Calculated properties

PBEsol gives tetragonal CuAuZn4 [#123] a volume of 13.8 Å³ per atom.
LDA predicts that TiRuAuSn [I-4m2] has a volume of 15.9 Å³ per atom.
r2SCAN predicts that tetragonal HgCd2MgSe4 [#121] ((001)-plane biaxial strain: -1.2%) has a volume of 28.1 Å³ per atom.
r2SCAN+D3(BJ) predicts that rhombohedral Mo3N2 [#167] has a volume of 11.2 Å³ per atom.
SOGGA11 gives orthorhombic AlGa2CuIr2Ti3 [#38] a volume of 15.4 Å³ per atom.
PBEsol predicts that YPt2Li [I4/mmm] has a volume of 17.0 Å³ per atom.
HSE06 predicts that hexagonal CuAgSi [#187] has a volume of 14.9 Å³ per atom.
optB88-vdW gives tetragonal GaRh2CaSi [#107] (at 15 GPa) a volume of 16.0 Å³ per atom.
SevenNet-l3i5 (machine-learned potential) predicts that Gd2Ir3Ga [R-3m] has a volume of 18.4 Å³ per atom.
rev-vdW-DF2 predicts that monoclinic Ta2PdS4Se2 [#12] has a volume of 20.2 Å³ per atom.
rSCAN predicts that rhombohedral Al2CaAs2 [#166] has a volume of 23.3 Å³ per atom.
OFR2 gives tetragonal GaInCu2Te4 [#121] a volume of 28.0 Å³ per atom.
r2SCAN-L predicts that tetragonal Zn2Pt3W [#123] has a volume of 14.9 Å³ per atom.
SevenNet-0 (machine-learned potential) predicts that monoclinic Y2CaF8 [#12] has a volume of 16.2 Å³ per atom.
r2SCAN gives rhombohedral In2Ga2AsSb3 [#160] a volume of 30.5 Å³ per atom.
PBEsol gives monoclinic Bi2SrBaB2S8 [#8] a volume of 23.0 Å³ per atom.
r2SCAN predicts that CdPtNiPb [F-43m] has a volume of 17.6 Å³ per atom.
vdW-DF3-opt2 gives orthorhombic AgKCsSb [#40] a volume of 37.3 Å³ per atom.
LDA predicts that cubic Cs3OI [#221] has a volume of 36.2 Å³ per atom.
PBEsol gives cubic CoCa4 [#221] a volume of 32.3 Å³ per atom.
PBEsol gives triclinic ZnGeO3 [#2] a volume of 13.7 Å³ per atom.
PBEsol gives trigonal CdScCsBr6 [#149] a volume of 37.8 Å³ per atom.
PET-OMat-S (machine-learned potential) gives orthorhombic Cu2SiO3 [#44] a volume of 11.1 Å³ per atom.
HSE12 gives tetragonal GaZn3Sr [#107] a volume of 20.8 Å³ per atom.
PET-MAD-S 1.6 (machine-learned potential) predicts that SrPtAs [P-6m2] has a volume of 23.8 Å³ per atom.
r2SCAN+SOC predicts that orthorhombic ZrLuYP3 [#63] has a volume of 20.6 Å³ per atom.
r2SCAN predicts that orthorhombic Sr6SiGeO2 [#44] (at 2 GPa) has a volume of 24.7 Å³ per atom.
r2SCAN predicts that orthorhombic Zn2AuAgZr2 [#38] has a volume of 17.7 Å³ per atom.
PBEsol predicts that rhombohedral Lu4Ba3O9 [#155] ((0001)-plane biaxial strain: -2%) has a volume of 15.4 Å³ per atom. In experiments on unstrained Lu4Ba3O9 (R3), the volume is 16.24 Å³/atom (diffraction).
r2SCAN-L predicts that tetragonal SnNiPd [#129] has a volume of 16.2 Å³ per atom.
r2SCAN gives cubic BaLiF3 [#221] a volume of 12.6 Å³ per atom.
PBEsol predicts that Ti2Au3Ag [P4mm] has a volume of 16.4 Å³ per atom.